tetragonal scheelite bismuth vanadium tetraoxide, -1% (001) biaxial strain | SG4 | cell volume per atom: 12.5 Å3/atom; vs measured: unstrained BiVO4 (Pbcn): volume 13.51 Å³/atom (diffraction)
chalcopyrite-type CuPN2, -3.6% axial strain along [001] at fixed cross-section | GGA-PBEsol | strain energy: 14.02 meV per atom | tension-positive uniaxial stress: -13.38 GPa
PtCuPS2 in Cmc21 | r²SCAN | cell volume per atom: 16.6 Å3/atom
FrRbAg2Te2 in P-3m1, no. 164, +3.38% [11-20]/[1-100] shear strain | HISS | lowest optical-branch frequency at the BZ center (negative for an imaginary mode): 33.10 cm^-1
Fe2Co2PtNi in P4/mmm, no. 123 | HSEsol | cell volume per atom: 12.0 Å3/atom
ZrAuCu in P-6m2, no. 187 | r2SCAN+rVV10 | ΔEf: -0.40 eV per atom
TiNb2 in Fd-3m, no. 227, at the lattice parameters of TiW2 | r²SCAN | average nearest-neighbour interatomic distance: 2.781 Å | ⟨d⟩ from the Nb site to its 6 NNs: 2.630 Å
MoIr5Al4 in P4/mmm | PET-OMAD-S (machine-learned potential) | ΔEf: -0.77 eV per atom
PbSnSSe in C2/m, no. 12 | SevenNet-0 (machine-learned potential) | cell volume per atom: 27.5 Å3/atom
titanium triselenide in P2_1/m, no. 11, +1.2% [010]/[100] shear strain | GFN1-xTB (tight binding) (remark: doubtful) | strain energy: 0.148 meV per atom | τ: 0.199 GPa
Mg2HgZn3Te6 in P3m1, no. 156 | r²SCAN (remark: without LO-TO splitting) | highest-frequency Γ mode without LO–TO splitting: 287 cm^-1
BaAlF6 in Fm-3m, no. 225 | HSEsol | density of states N(E) averaged over approximately EF ± 0.2 eV: 1.736 states/eV per atom
CdPb2SnTe4 in P2/m, no. 10 | GGA-PBEsol (remark: without LO-TO splitting) | highest-frequency Γ mode without LO–TO splitting: 112 cm^-1
cobalt monoboride in Pnma, no. 62, +3% (010) biaxial strain | HSE (remark: without LO-TO splitting) | highest-frequency Γ mode without LO–TO splitting: 768 cm^-1
B2AsN in P-4m2, no. 115, +0.5% (001) biaxial strain | MACE-MPA-0 (machine-learned potential) (remark: doubtful: it relaxed to a cell whose proportions differ from the given one's by over 8%; without LO-TO splitting) | highest-frequency Γ mode without LO–TO splitting: 772 cm^-1
CsCu in Pm-3m, no. 221 | PET-MAD-S 1.6 (machine-learned potential) | cell volume per atom: 39.8 Å3/atom
Pd4Cu2InSn in Cmmm | SevenNet-0 (machine-learned potential) | cell volume per atom: 15.7 Å3/atom
Li2AgBiS4 in I-42m, no. 121 | GGA-PBEsol (remark: without LO-TO splitting) | highest-frequency Γ mode without LO–TO splitting: 399 cm^-1
SrPtAs2O8 in C2/m, no. 12 | QSGW | calculated E_gap: 4.80 eV
Cu2ZnGeTeS3 in Cm, no. 8 | HSE | cell volume per atom: 20.8 Å3/atom
Ga3AlN2P2 in P3m1 | r²SCAN | density of states N(E) averaged over approximately EF ± 0.2 eV: 0.059 states/eV per atom
LiSe8 in C2/m, no. 12 | r2SCAN+D3(BJ) | lowest optical-branch frequency at the BZ center (negative for an imaginary mode): -25.63 cm^-1
GaAl3As3Bi in R3m, no. 160 | PET-OMAD-S (machine-learned potential) | Hill-averaged shear modulus GH: 29.81 GPa | polycrystalline Young's modulus (Hill): 76.22 GPa | c11: 103.5 GPa | c12: 38.03 GPa | c13: 31.80 GPa | c33: 105.7 GPa
CsMg2Cd2P3 in R-3m, no. 166 | r²SCAN | calculated E_gap: 1.04 eV